Within GGA-PBE, the B1 AlN (110) surface (10.0 Å slab) is found to have an ionization energy of 4.52 eV. In the lab, AlN (P63mc) shows an ionisation energy of 9.5 eV (air-exposed epitaxial film, unchanged after sputter and anneal, synchrotron ARUPS).
A freestanding sheet of monoclinic Sb₄Se₃Te₃ in C2/m (1-layer slab) was studied in HSE06@PBE, where its ionization energy equals 5.35 eV.
A neutral vacant selenium site (site 3 of 3) in a sheet of Ga₆TeSe₅ (calculated in a cell of 36 atoms) was studied in AM05 (remark: doubtful), where its ionization energy equals 5.12 eV.
Within GGA-PBEsol, the (11-20) surface of Ga2NP in R3m (3.6 Å film) is found to have an ionization energy of 5.74 eV.
Within DFT-LDA, the rhombohedral GaAlN₂ (112̄0) surface in R3̄m (8.8 Å slab) is found to have an ionization energy of 4.95 eV.
the rhombohedral CdZnSSe (112̄0) surface in R3m (8.1 Å slab) was studied in GGA-PBEsol, where its ionization energy equals 5.87 eV.
A freestanding sheet of hexagonal Hg₃AsSe₃SI in P6₃mc (1-layer slab) was studied in HSE06@PBE (remark: doubtful), where its ionization energy equals 6.26 eV.
the trigonal MgZnO₂ (112̄0) surface in P3m1 (8.2 Å slab) was studied in HSE06@PBE, where its ionization energy equals 7.21 eV.
A (100)-oriented film of ZnO (thickness of about 11 Å, with substitution of the outermost Zn by Cd) was studied in HSEsol, where its ionization energy equals 6.55 eV.
Within GGA-PBE, the (110) surface of zinc-blende CuCl in F-43m (16.9 Å film) is found to have an ionization energy of 5.37 eV.
Within GGA-PBEsol, the zincblende HgSe (110) surface in F4̄3m (15.5 Å slab) is found to have an ionization energy of 5.32 eV. Measurements on HgSe (F-43m) find an ionisation energy of 5.8 eV (photoelectric threshold).
the orthorhombic TiO₂ (001) surface in Pnma (18.0 Å slab) was studied in LDA+U, where its ionization energy equals 6.63 eV. As measured, TiO2 (P42/mnm) has an ionisation energy of 7.36 eV (single crystal, (001) face, photoelectron spectroscopy).
the 9R-ZnS (112̄0) surface (5.6 Å slab) was studied in HSE, where its ionization energy equals 6.81 eV. When ZnS (phase not stated) is measured, the ionisation energy is 7.5 eV (photothreshold).
Within LAK, the GaP (110) surface (9.6 Å slab) is found to have an ionization energy of 5.73 eV. Experimentally, the (110) surface of GaP (F-43m) has an ionisation energy of 6.01 eV ((110) face).
A freestanding sheet of orthorhombic WMoSe₄ in Pmmn (number of layers: 2) was studied in DFT-LDA, where its ionization energy equals 5.26 eV.
the monoclinic CuInSeS (010) surface in Cc (4.0 Å slab) was studied in r²SCAN, where its ionization energy equals 5.56 eV.
A freestanding sheet of rhombohedral GeSb₂Se₄ in R3m (1-layer slab) was studied in r²SCAN+rVV10 (remark: doubtful), where its ionization energy equals 4.96 eV.
Within GGA-PBE, the alpha-cristobalite GeO₂ (001) surface in P4₁2₁2 (10.8 Å slab) is found to have an ionization energy of 8.03 eV.
Within GGA-PBE, the tetragonal Cd₂ZnSSe₂ (100) surface in I4̄m2 (4.2 Å slab) is found to have an ionization energy of 5.74 eV.
Within PBE+D3(BJ), the CuPt-ordered Ga₂AsSb (112̄0) surface in R3m (8.5 Å slab) is found to have an ionization energy of 4.72 eV.
The (11-20) surface of Pb2SSe in R-3m (8.5 Å film) was studied in r²SCAN, where its ionization energy equals 4.80 eV.
the tetragonal Hf₄CP₄ (100) surface in I4/mmm (4.5 Å slab) was studied in GGA-PBE, where its ionization energy equals 4.45 eV.
A sheet of 3R-MoSe2 in R3m (2 layers) was studied in DFT-LDA (remark: doubtful), where its ionization energy equals 5.32 eV.
Within GGA-PBE, the orthorhombic TiWO₅ (100) surface in Pmn2₁ (9.5 Å slab) is found to have an ionization energy of 6.58 eV.
the orthorhombic MgHf₂O₅ (001) surface in Cmcm (10.4 Å slab) was studied in r²SCAN, where its ionization energy equals 5.64 eV.
A neutral Si-on-Sn antisite (site 1 of 2) in a sheet of Sn3SiS8 (24-atom cell) was studied in DFT-LDA, where its ionization energy equals 6.77 eV.
the tetragonal Mg₃ZnO₄ (110) surface in P4/mmm (6.3 Å slab) was studied in PBE+D3(BJ), where its ionization energy equals 4.80 eV.
The (001) surface of β-TaNO in P21/c (7.7 Å film) was studied in vdW-DF-C09, where its ionization energy equals 6.75 eV.
A (112̄0)-oriented film of LiGaS₂ (thickness: approx. 8 Å, indexing: ordered cell) was studied in r²SCAN+rVV10, where its ionization energy equals 6.37 eV.
Within DFT-LDA, a freestanding sheet of tetragonal PbSnO₂ in P4/nmm (number of layers: 2) is found to have an ionization energy of 5.51 eV.
Within GGA-PBE, the orthorhombic perovskite SrZrO₃ (100) surface in Pnma (11.8 Å slab) is found to have an ionization energy of 5.76 eV.
A sheet of W2MoTe3SSe2 was studied in r²SCAN (remark: doubtful), where its ionization energy equals 4.95 eV.